{"formula": "D022 titanium trialuminide", "sg": "I4/mmm, tetragonal", "xc": "DFT (PBEsol)", "density of states within about 0.4 eV of the Fermi energy [states/eV per atom]": 0.442}
{"formula": "zinc blende cadmium selenide", "case": "neutral O interstitial, 32 atoms per supercell", "xc": "HSE06@PBE", "calculated widest gap in the density of states around EF [eV]": 1.227, "calculated energy of the lowest unoccupied state relative to the highest occupied state [eV]": 1.227, "expt.": "undoped CdSe (sphalerite, F-43m): band gap 1.7 eV (300 K, direct)"}
{"formula": "WMo3STe7", "sg": "Pm, monoclinic", "case": "neutral Te-site vacancy (site 4 of 7), 48 atoms per supercell", "xc": "r2SCAN meta-GGA", "density of states within about 0.4 eV of the Fermi energy [states/eV per atom]": 0.314}
{"formula": "LaCeBr6", "sg": "P-6, hexagonal", "xc": "DFT (PBE)", "lattice parameter along the a axis [Å]": 8.191, "c lattice constant [Å]": 4.410}
{"formula": "CdHg2Zn3Se6(010)", "sg": "Cm, monoclinic", "case": "film thickness 19.0 Å", "xc": "Stillinger-Weber (force field)", "surface energy σ [J/m²]": 0.69}
{"formula": "tungsten disulfide", "sg": "P63/mmc, hexagonal", "xc": "PBE+D3(BJ)", "lattice parameter along the a axis [Å]": 3.153, "c lattice constant [Å]": 12.13, "crystal density [g/cc]": 7.888, "average nearest-neighbor distance ⟨dNN⟩ [Å]": 2.408, "avg. interlayer spacing [Å]": 6.063, "expt.": "a = 3.154, c = 12.362 Å (tungstenite), density 7.6 g/cm³"}
{"formula": "WMo3S8", "sg": "P1, triclinic", "case": "Sc on the Mo site (site 2 of 3), 1/12 substitution", "xc": "HSE06 hybrid DFT", "calculated widest gap in the density of states around EF [eV]": 0.561, "calculated energy of the lowest unoccupied state relative to the highest occupied state [eV]": 0.000}
{"formula": "brucite-type H2CoO2", "xc": "r2SCAN meta-GGA", "density of states within about 0.2 eV of the Fermi energy [states/eV per atom]": 0.995, "spin polarization P close to the Fermi level [%]": -100, "maximum local spin moment [μB]": 2.659}
{"formula": "Cs3SbAsI9", "sg": "P3m1, trigonal", "xc": "DFT (PBEsol)", "calculated energy band gap [eV]": 1.23}
{"formula": "TiV3Al2C2(11-20)", "sg": "P3m1, trigonal", "case": "film thickness 5.8 Å", "xc": "DFT (PBEsol)", "average nearest-neighbor distance ⟨dNN⟩ [Å]": 2.123, "slab thickness between the outermost nuclei [Å]": 4.476, "shortest interatomic contact [Å]": 1.894}
{"formula": "rhombohedral lanthanum chromite", "xc": "DFT (PBE)", "lattice parameter along the a axis [Å]": 5.559, "c lattice constant [Å]": 13.32, "expt.": "a = 5.53, c = 13.354 Å (diffraction)"}
{"formula": "wurtzite magnesium oxide", "xc": "DFT (PBE)", "calculated energy band gap [eV]": 3.41, "expt.": "MgO (rock-salt, Fm-3m): band gap 7.8 eV (approximate)"}
{"formula": "Sn3S2Se4", "sg": "Cm", "case": "sheet, 1 layer", "xc": "PBE+D3(BJ)", "E_form [eV/atom]": -0.32}
{"formula": "TaNbBi2(010)", "sg": "Imm2, orthorhombic", "case": "film thickness 3.9 Å", "xc": "WC", "E_vac − EF [eV]": 4.67}
{"formula": "TiAgZn3P4", "sg": "P-43m, cubic", "case": "neutral antisite Ti on the P sublattice, 36 atoms per supercell", "xc": "r2SCAN meta-GGA", "average outward displacement of the defect's nearest neighbors [Å]": 0.392, "maximum host-atom displacement [Å]": 2.157}
{"formula": "Li2TaNbO6", "sg": "R3, rhombohedral", "case": "Mo on the Ta site, 1/4 substitution", "xc": "AM05", "remark": "doubtful", "total spin moment ms of the cell [μB]": 0.333, "maximum local spin moment [μB]": 0.190}